We ran GGA-PBEsol on monoclinic Sn3GeO8 [#12] and found that its harmonic average of the effective mass of holes over crystal directions is 1.419 m_0.

We ran CHGNet 0.3.0 (machine-learned potential) on tetragonal HfSnO4 [#115] (lattice parameters set to HfTiO4 values) (remark: without LO-TO splitting) and found that its maximum zone-center phonon frequency (no LO-TO splitting) is 663 1/cm.

When Sr2HfTiO6 [I4/m] is calculated with SevenNet-l3i5 (machine-learned potential), the lowest q = 0 optical phonon frequency ν_opt (minus sign if imaginary) is -42.55 1/cm.

Experimentally, unstrained Si3N4 (cubic spinel, Fd-3m) has a band gap of 4.8 eV (powder, soft X-ray absorption and emission spectroscopy). We ran PBE0 on willemite-II Si3N4 [I-43d] (-1.5% biaxial strain in the (001) plane, other dimensions held) and found that its calculated smallest direct gap is 6.559 eV.

We ran MACE-MPA-0 (machine-learned potential) on tetragonal NbSiO4 [#109] and found that its volume per atom is 10.2 Å^3/atom.

When HgZn2PSb [P4mm] (on the lattice of HgZn2PAs) is calculated with PBE+D3(BJ) (remark: doubtful), the average nearest-neighbor distance ⟨dNN⟩ is 2.580 Å.

When tetragonal Mo6PtAl [#115] (uniaxial strain ∥ [100]: +1.5%) is calculated with SevenNet-0 (machine-learned potential), the total energy per atom referenced to zero strain is 3.879 meV atom⁻¹ and the uniaxial stress σ (positive in tension) is 5.194 GPa.

When hexagonal Ni3As [#194] is calculated with r2SCAN meta-GGA, the DOS within ~0.2 eV of EF is 0.838 states/eV per atom.

Experimentally, AuSn2 (Pbca) has a volume of 23.88 Å³/atom (diffraction). When cubic AuSn2 [#225] is calculated with SevenNet-0 (machine-learned potential), the volume per atom is 26.5 Å^3/atom.

When rhombohedral MnFeC2O6 [#148] (biaxially strained by +1.5% in the (0001) plane) is calculated with GGA-PBE, the total magnetic moment per atom is 0.10 μ_B/atom.

When TaTiIr4 [F-43m] is calculated with PET-MAD-S 1.6 (machine-learned potential) (remark: without LO-TO splitting), the maximum zone-center phonon frequency (no LO-TO splitting) is 301 1/cm.

We ran GGA-PBEsol on monoclinic SrCaCd4Bi4 [#10] (biaxially strained by -3% in the (001) plane) and found that its volume per atom is 29.6 Å^3/atom.

When unstrained AlN (P63mc) is measured, the volume is 10.43 Å³/atom (diffraction). When AlN (uniaxial strain ∥ [0001]: -1.6%) is calculated with PET-OMat-S (machine-learned potential), the volume per atom is 10.5 Å^3/atom.

We ran GGA-PBE on Al4As3Sb [R3m] (-2% biaxial strain in the (0001) plane) and found that its calculated smallest direct gap is 0.629 eV.

We ran r2SCAN meta-GGA on orthorhombic Sr2BiNiO5 [#46] and found that its total magnetic moment per atom is 0.00 μ_B/atom.

When Si3GeO8 [C2/m] is calculated with GGA-PBEsol, the harmonic average of the effective mass of holes over crystal directions is 1.257 m_0.